Computed values

SrCd6ZnAg3 (Amm2), at 6 GPa
functional: HSE06
calculated energy band gap: 0.00 eV

tetragonal TaCo2Al5 (I4/mmm, no. 139), under an applied pressure of 1.5 GPa
functional: HSE06
calculated energy band gap: 0.00 eV

trigonal Nb2RhCu3Al2 (P3m1, no. 156)
functional: LDA
calculated energy band gap: 0.00 eV

tetragonal ErAgTe2 (P-42_1m, no. 113), under an applied pressure of 4 GPa
functional: HSE06
remark: doubtful
calculated energy band gap: 1.41 eV

orthorhombic ordered Mo0.75W0.25Te2 (Imm2, no. 44), -2.4% [100] uniaxial strain, lateral dimensions fixed
functional: r2SCAN+rVV10
calculated energy band gap: 0.85 eV

tetragonal Zr5TaSi4 (P4/m, no. 83)
functional: LDA+SOC
calculated energy band gap: 0.00 eV

L12 Fe3Ga, +2% [110] uniaxial strain, lateral dimensions fixed
functional: LDA
calculated energy band gap: 0.00 eV

tetragonal Sn2TiO4 (P4_2/mbc, no. 135), (001) in-plane biaxial strain of +4.5%, no out-of-plane cell relaxation
functional: PBEsol
calculated energy band gap: 1.22 eV
experiment: Sn2TiO4 (P42/mbc): optical gap = 1.5 eV (roughly, the onset of the photovoltage, at an unstated temperature, by surface photovoltage spectroscopy, on a powder)

Co3NiS6 (R-3)
functional: r2SCAN
calculated energy band gap: 0.00 eV

tetragonal Sc2FeGa4Ge2 (I4/mmm, no. 139)
functional: PBEsol
calculated energy band gap: 0.00 eV

tetragonal Sr2ZrNi3Sb4 (P-4m2, no. 115)
functional: HISS
calculated energy band gap: 0.00 eV

cubic VCo (Pm-3m, no. 221), +3% uniaxial strain parallel to [111]
functional: HSE06
calculated energy band gap: 0.00 eV

Zr3TiSb4 (P-3m1)
functional: r2SCAN+SOC
calculated energy band gap: 0.00 eV

LiNbRhGa (F-43m)
functional: r2SCAN0
calculated energy band gap: 1.80 eV

orthorhombic CTe2 (Pbcn, no. 60)
functional: rVV10
calculated energy band gap: 0.55 eV

AgGaO2 (Pna21), +5.4% shear strain between [001] and [010]
functional: HSEsol
calculated energy band gap: 1.68 eV
experiment: unstrained AgGaO2 (Pna21): band gap = 2.19 eV (powder)

monoclinic C7H4NiO2S7 (C2/c, no. 15), under an applied pressure of 4 GPa
functional: HSE06+D3(BJ)
calculated energy band gap: 0.69 eV

Sr2TaNbN2O4 (P4cc), at 7.5 GPa
functional: r2SCAN+rVV10
calculated energy band gap: 1.57 eV

cubic Cu2Ge (Fm-3m, no. 225)
functional: HSE06
calculated energy band gap: 0.00 eV

tetragonal Lu5IrIn4 (P4/mmm, no. 123), same cell size and shape as Sc5IrIn4
functional: MS0
calculated energy band gap: 0.00 eV

MoPd2 (Immm)
functional: PBEsol
calculated energy band gap: 0.00 eV

cubic LaAlO3 (Pm-3m, no. 221)
functional: RS-DDH
calculated energy band gap: 5.27 eV
experiment: LaAlO3 (perovskite): band gap = 5.6 eV (d-state bandgap)

tetragonal Hf2VAl (P4/mmm, no. 123)
functional: TASK
calculated energy band gap: 0.00 eV

tetragonal Tl2TaSBr5 (I4mm, no. 107)
functional: evGW@r2SCAN
calculated energy band gap: 4.02 eV

GaInPAs (Pmm2)
functional: PBEsol
calculated energy band gap: 0.26 eV

monoclinic PtS2F2 (C2/m, no. 12)
functional: N12-SX
calculated energy band gap: 0.00 eV

tetragonal Ga2Al2NAs3 (P-4m2, no. 115), +0.75% (001) biaxial strain
functional: N12-SX
calculated energy band gap: 1.35 eV

monoclinic C20H28Cl2O4 (P2_1/c, no. 14)
functional: DD-r2SCANH
calculated energy band gap: 6.89 eV

triclinic C2H6N10O2 (P-1, no. 2), +1% (001) biaxial strain
functional: B1WC
calculated energy band gap: 4.71 eV

tetragonal Ca3Ag2Sn (P4/mmm, no. 123)
functional: PBEsol
calculated energy band gap: 0.00 eV

monoclinic Zr3PdNi3P4 (Pm, no. 6)
functional: HSE06
calculated energy band gap: 0.00 eV

SrPbMo2O8 (I-4), +1.6% uniaxial strain along [001], other dimensions held
functional: HSE06
calculated energy band gap: 4.47 eV